{"formula": "GeBi2Sb2S7", "sg": "P3m1", "xc": "rev-vdW-DF2", "formation energy [eV per atom]": -0.4}
{"formula": "ScNi2Zn", "sg": "P4/mmm", "xc": "r²SCAN", "bulk modulus [GPa]": 135}
{"formula": "Sn3S2Se4", "sg": "P3m1", "xc": "rev-vdW-DF2", "computed smallest direct gap [eV]": 0.806}
{"formula": "ordered SnS1.5Se0.5", "case": "two-dimensional crystal", "xc": "HSEsol", "computed smallest direct gap [eV]": 1.947}
{"formula": "C12H8O4S4", "sg": "C222_1", "case": "biaxially strained by +2.4% in the (001) plane", "xc": "SevenNet-l3i5+D3(BJ) (machine-learned potential)", "energy relative to the unstrained cell [meV/atom]": 1.619, "mean in-plane stress, positive in tension [GPa]": 0.852}
{"formula": "Au4In", "sg": "Imma", "xc": "MACE-MPA-0 (machine-learned potential)", "formation energy [eV per atom]": -0.1}
{"formula": "CaPt4O8", "sg": "R-3m", "xc": "PET-OMat-S (machine-learned potential)", "lowest optical phonon at the zone centre (negative if imaginary) [cm⁻¹]": 78.03}
{"formula": "Ga2TeSe", "sg": "P3m1", "case": "P3m1 order with 0% unlike pairs", "xc": "HSE06+D3", "energy relative to the P-6m2 order with 33% unlike pairs [meV/atom]": 0.599}
{"formula": "W3ZrS7Te", "sg": "P3m1", "case": "under 1 GPa pressure", "xc": "r2SCAN+D3(BJ)", "volume [Å³ per atom]": 19}
{"formula": "MgCo2O3", "sg": "C2/m", "xc": "PBEsol", "formation energy [eV per atom]": -1.3}
{"formula": "Lu3SbO3", "sg": "C2/m", "xc": "SevenNet-l3i5 (machine-learned potential)", "formation energy [eV per atom]": -2.9}
{"formula": "TaPtSe4", "sg": "P2/m", "case": "under 2 GPa pressure", "xc": "LDA", "density of states within about 0.2 eV of the Fermi level [states/eV per atom]": 0.536}
{"formula": "ordered W0.5Mo0.5N", "sg": "P-6m2", "case": "in the NbMoN2 lattice", "xc": "PBEsol", "remark": "doubtful: the result may have an error that comes from the set-up or the analysis", "bulk modulus [GPa]": 343}
{"formula": "Sr4Bi2Se", "sg": "I4/mmm", "xc": "PBEsol", "volume [Å³ per atom]": 39}
{"formula": "ordered SrZr0.5Ti0.5O3", "sg": "P2_1/c", "case": "in the Sr2ZrSnO6 lattice", "xc": "r²SCAN", "electron effective mass [electron masses]": 0.78}
{"formula": "Mg6GeO8", "sg": "Fm-3m", "case": "biaxially strained by -1.6% in the (001) plane", "xc": "HSE06", "computed band gap [eV]": 6.3}
{"formula": "Hf2Ge", "sg": "I4/mcm", "case": "biaxially strained by -0.8% in the (110) plane", "xc": "PBEsol", "density of states within about 0.2 eV of the Fermi level [states/eV per atom]": 0.406, "energy relative to the unstrained cell [meV/atom]": 2.234, "mean in-plane stress, positive in tension [GPa]": -2.383}
{"formula": "LaScAl2O6", "sg": "P-3m1", "case": "+0.5% axial strain in the [11-20] direction", "xc": "PET-OMat-S (machine-learned potential)", "energy relative to the unstrained cell [meV/atom]": 0.110, "uniaxial stress, positive in tension [GPa]": 0.589}
{"formula": "ordered La2GeS0.5Se0.5", "sg": "Imma", "case": "Imma-ordered, unlike-pair fraction 62%", "xc": "PBEsol", "remark": "doubtful", "density of states within about 0.4 eV of the Fermi level [states/eV per atom]": 0.409}
{"formula": "zinc antimonate (ZnSb2O6)", "sg": "C2/m", "lab value": "ZnSb2O6 (P42/mnm): optical gap 3.38 eV (the weak onset of a forbidden direct transition, at an unstated temperature, from a Tauc plot, on a single crystal)", "xc": "PBEsol", "computed smallest direct gap [eV]": 0.796}
{"formula": "Ge4SiC3", "sg": "R3m", "xc": "r²SCAN", "lattice constant a [Å]": 3.488, "lattice constant c [Å]": 34.50, "density [g/cm³]": 4.860, "mean distance to the nearest neighbour [Å]": 2.000}
{"formula": "NbCo3Al2", "sg": "P4/mmm", "xc": "TM", "remark": "doubtful: it includes the strain energy of another functional's geometry", "formation energy [eV per atom]": -0.4}
{"formula": "NbMo6", "sg": "R-3m", "xc": "TPSS", "density of states within about 0.2 eV of the Fermi level [states/eV per atom]": 0.522}
{"formula": "Mn2AlPt", "sg": "P4/mmm", "xc": "HSE06", "remark": "not the ground state", "lowest optical phonon at the zone centre (negative if imaginary) [cm⁻¹]": 136.1}
{"formula": "SnSi5C6", "sg": "R3", "case": "ε = -3% along [0001], all other strain components zero", "xc": "GFN1-xTB (tight binding)", "electron effective mass [electron masses]": 0.60}
{"formula": "Cs2ScI5", "sg": "P4/mmm", "xc": "r²SCAN", "remark": "doubtful", "electron effective mass [electron masses]": 2.62}
{"formula": "HfSiC2", "sg": "P6_3mc", "xc": "WC", "electron effective mass [electron masses]": 0.48}
{"formula": "Tl2WF6", "sg": "P-3m1", "case": "in the Tl2CrF6 lattice", "xc": "r²SCAN", "density of states within about 0.2 eV of the Fermi level [states/eV per atom]": 1.728}
{"formula": "RhNi7", "sg": "Fm-3m", "xc": "PBEsol+SOC", "magnetic moment [μB per atom]": 0.6}
{"formula": "Ca2ScBiSn2O9", "sg": "Cmmm", "xc": "r²SCAN", "remark": "doubtful", "hole mass (harmonic mean over directions) [m_e]": 1.318}
{"formula": "YNi4Cd", "sg": "F-43m", "xc": "HSE06", "remark": "doubtful: it includes the strain energy of another functional's geometry", "formation energy [eV per atom]": -0.3}
{"formula": "GeAs4STe6", "sg": "P-3m1", "case": "+1.5% biaxial strain in the (0001) plane", "xc": "SCAN+rVV10", "volume [Å³ per atom]": 27}